Calculated properties

Task: estimate the DFT (r2SCAN) result for monoclinic Pd4InGaAl4 [#12] (ε = -3% along [001], all other strain components zero).
Answer: density of states N(E) averaged over approximately EF ± 0.2 eV 0.232 states/eV per atom, E_strained − E_unstrained 10.35 meV/atom and σ (uniaxial, tension positive) -6.922 GPa

Q: What does hybrid DFT (HSE06) give for orthorhombic YScIn2N4 [#25] (ε = -3% along [001], all other strain components zero)?
A: The calculated minimum direct energy gap is 3.027 eV.

Task: estimate the rVV10 result for monoclinic As4Se5 [#11] (pressurized to 6 GPa) (remark: without LO-TO splitting).
Answer: ω_max(Γ) 244 1/cm

Task: estimate the TASK result for monoclinic Ga3AlSb2As2 [#6].
Answer: hole effective mass (harmonic mean over directions) 0.178 m0

Task: estimate the rSCAN result for hexagonal ZrNbTiN3 [#182].
Answer: density of states N(E) averaged over approximately EF ± 0.4 eV 0.532 states/eV per atom

Task: estimate the DFT (r2SCAN) result for A15 V3Au ((110)-plane biaxial strain: -0.8%).
Answer: lowest q = 0 optical phonon frequency ν_opt (minus sign if imaginary) 82.99 1/cm

Task: estimate the OFR2 result for YPd2Al [P63/mmc].
Answer: mean atomic volume 18.3 Å³ per atom

Q: What does mBEEF give for triclinic GePb2Si2C4Sn [#1]?
A: The formation enthalpy is 0.67 eV per atom.

Q: What does r2SCAN+D3(BJ) give for trigonal Zr2Pt2Se7Te [#156]?
A: The lattice parameter along the a axis is 3.789 Å, the lattice parameter c is 23.12 Å, the ρ is 7.237 g/cm^3, the average nearest-neighbor distance is 2.621 Å, the shortest center-to-vertex distance in the Zr coordination polyhedron is 2.687 Å and the longest Zr–neighbour distance in the first coordination sphere is 2.696 Å.

Task: estimate the vdW-DF2 result for B2 CoFe [#221].
Answer: mean atomic volume 12.2 Å³ per atom
When CoFe (Pm-3m) is measured, the volume is 11.66 Å³/atom (diffraction).

Q: What does hybrid DFT (HSE06) give for tetragonal Ti4Ir [#87] (remark: without LO-TO splitting)?
A: The ω_max(Γ) is 289 1/cm.

Task: estimate the DFT (r2SCAN) result for cubic TiTaWAl [#216].
Answer: ρ 11.14 g/cm^3, average nearest-neighbor distance 2.771 Å, lattice parameter along the a axis 6.400 Å and average W-site bond length (8 nearest neighbors) 2.771 Å

Task: estimate the HSE06+D3(BJ) result for HfZrTiTe5S [P1].
Answer: formation enthalpy -1.07 eV per atom

Q: What does MS1 give for Mg2AlGa3O8 [R-3m] (+3% shear strain between [11-20] and [1-100])?
A: The calculated band-gap energy is 3.96 eV.

Task: estimate the hybrid DFT (HSE06) result for trigonal ZrTiGeS6 [#156].
Answer: calculated band-gap energy 0.93 eV

Q: What does DFT (r2SCAN) give for tetragonal MnFe7N2 [#139] (remark: not the ground state)?
A: The density of states N(E) averaged over approximately EF ± 0.2 eV is 0.604 states/eV per atom, the spin polarization near the Fermi level is -66.57 % and the highest spin moment of any atom is 3.103 μB.

Q: What does HSE06+D3(BJ) give for monoclinic HfSnSe2Te2 [#12] (under biaxial strain of +2% in the (100) plane, other dimensions fixed)?
A: The calculated band-gap energy is 0.00 eV.

Q: What does PET-MAD-S 1.6 (machine-learned potential) give for orthorhombic TaNb3V4Al4 [#25]?
A: The mean atomic volume is 15.6 Å³ per atom.

Task: estimate the DFT (PBEsol) result for Be2Cd3SSe4 [Imm2].
Answer: CBM effective mass 0.15 m0

Q: What does BEEF-vdW give for Pb2Zn2STe2Se [Pm]?
A: The lowest q = 0 optical phonon frequency ν_opt (minus sign if imaginary) is 16.89 1/cm.

Task: estimate the DFT (PBEsol) result for rhombohedral AlInAsSb [#160].
Answer: formation enthalpy -0.18 eV per atom

Q: What does PET-OMat-S (machine-learned potential) give for MoPd8 [I4/mmm]?
A: The lowest q = 0 optical phonon frequency ν_opt (minus sign if imaginary) is 113.3 1/cm.

Task: estimate the N12-SX result for cubic Na3Sb [Fm-3m] (+2.25% biaxial strain in the (001) plane, other dimensions held).
Answer: calculated minimum direct energy gap 0.710 eV
In the lab, Na3Sb (hexagonal, Na3As type, P63/mmc) shows a band gap of 1.1 eV (n-type).

Task: estimate the DFT (PBEsol) result for tetragonal Cs2HfBr4I2 [#139].
Answer: compression modulus 11 GPa